DFT results

[r2SCAN] ScTiBe10 (P6/mmm, No. 191): V/N = 10 Å³/atom
[HSE06] Ca3Hf2O7 (Cmc21, No. 36): V/N = 13 Å³/atom
[r2SCAN] KHg2AlTe4 (C2221, No. 20): V/N = 35 Å³/atom
[r2SCAN+rVV10] Zn4GeTe5 (P3m1, No. 156): V/N = 28 Å³/atom
[r2SCAN+rVV10] TaNb2Ga2 (P4/mbm, No. 127): V/N = 17 Å³/atom
[r2SCAN] ScTi2B6 (P6/mmm): V/N = 9 Å³/atom
[HSE06] LaSbSiO6 (P6322, No. 182): V/N = 13 Å³/atom
[r2SCANh] ZnI3 (C2, No. 5): V/N = 43 Å³/atom
[r2SCAN+rVV10] In2NbS2 (P-6m2, No. 187): V/N = 22 Å³/atom
[r2SCAN+rVV10] CaY3BiSe3 (Pm-3m): V/N = 26 Å³/atom
[r2SCAN+rVV10] In2SnTe3 (P3m1, No. 156): V/N = 35 Å³/atom
[r2SCAN] GaP: V/N = 20 Å³/atom [measured: volume = 20.24 Å³/atom (diffraction)]
[LDA] KNi2Ir3S8 (C2/m, No. 12): V/N = 17 Å³/atom
[r2SCAN] Sc3HfTe4 (P-3m1, No. 164): V/N = 25 Å³/atom
[HSE06] Ba2GaNbN4 (C2/c, No. 15): V/N = 21 Å³/atom
[r2SCAN] Fe2NiPt (P4/mmm, No. 123): V/N = 13 Å³/atom